First-principles data

According to DFT-HSE06, Ca1 F1 H1 O1 (Pmn21) has a theoretical Eg (direct) of 6.92 eV, a mass density of 2.57 g/cm3 and an energy relative to competing phases of 7 meV/atom.
At the DFT-HSE06 level, Ag1 F4 Sc1 (P21/c) shows a theoretical Eg (direct) of 4.39 eV.
According to r²SCAN+rVV10, KBaInBr4 (Pnma) has a theoretical Eg (direct) of 3.21 eV.
At the HSE06+D3 level, O6 Sc1 Sn2 Ta1 (R3) shows a theoretical Eg (direct) of 3.38 eV, a mass density of 5.86 g/cm3 and an energy relative to competing phases of 113 meV/atom.
At the DFT-HSE06 level, Cl4 Nb1 O2 Ta1 (Cm) shows a theoretical Eg (direct) of 1.83 eV.
According to DFT-HSE06, Ba2Mg2SeS3 (Cm) has a theoretical Eg (direct) of 3.37 eV.
According to PBE0, F4 Li1 O1 Ta1 (Imm2) has a theoretical Eg (direct) of 7.19 eV and a mass density of 4.71 g/cm3.
At the DFT-HSE06 level, Ca2Ge3Te5 (Cm) shows a theoretical Eg (direct) of 1.34 eV.
According to r²SCAN+rVV10, O3 P2 S2 (I213) has a theoretical Eg (direct) of 4.31 eV.
At the DFT-HSE06 level, chalcopyrite copper gallium diselenide (I-42d) shows a theoretical Eg (direct) of 1.35 eV. In experiments on CuGaSe2 (I-42d), the band gap is 1.66 eV (chalcopyrite).
At the DFT-HSE06 level, SD-Li2PO2N shows a theoretical Eg (direct) of 7.61 eV.
At the DFT-r2SCAN level, rock-salt copper(I) chloride shows a theoretical Eg (direct) of 2.18 eV. Experimentally, CuCl (F-43m) has a band gap of 3.4 eV (4 K).
According to DFT-HSE06, RbDy2CuSe4 (Cmcm) (remark: 4f levels left out) has a theoretical Eg (direct) of 1.94 eV.
According to DFT-HSE06, Hg1 I4 Na2 (P-4m2) has a theoretical Eg (direct) of 2.16 eV, a mass density of 3.93 g/cm3 and an energy relative to competing phases of 113 meV/atom.
According to DFT-HSE06, Cu1 Ga1 Ge1 Te4 (I-4) has a theoretical Eg (direct) of 1.23 eV.
According to DFT-HSE06, BiPaO4 (R-3m) has a theoretical Eg (direct) of 4.32 eV and a theoretical band gap including spin-orbit coupling of 3.93 eV.
At the DFT-HSE06 level, Y2Th5O13 (R3m) shows a theoretical Eg (direct) of 4.18 eV.
According to DFT-HSE06, thallium fluoride-I has a theoretical Eg (direct) of 3.72 eV.
According to DFT-HSE06, Ag1 Ca2 Lu1 Se4 (Cmmm) has a theoretical Eg (direct) of 3.01 eV.
At the DFT-HSE06 level, PbTiOF4 (C2) shows a theoretical Eg (direct) of 5.29 eV and a theoretical band gap including spin-orbit coupling of 5.05 eV.
According to DFT-HSE06, Ca4 K1 S12 Ta3 (I-42d) has a theoretical Eg (direct) of 3.37 eV.
According to DFT-HSE06, AlSi2O5(OH) (P-1) has a theoretical Eg (direct) of 7.75 eV.
At the DFT-HSE06 level, Cd6Se5Br2 (I-4m2) shows a theoretical Eg (direct) of 1.85 eV.
At the DFT-HSE06 level, Cl1 Cs1 Cu2 S1 (R-3m) shows a theoretical Eg (direct) of 3.13 eV, a mass density of 2.98 g/cm3 and an energy relative to competing phases of 42 meV/atom.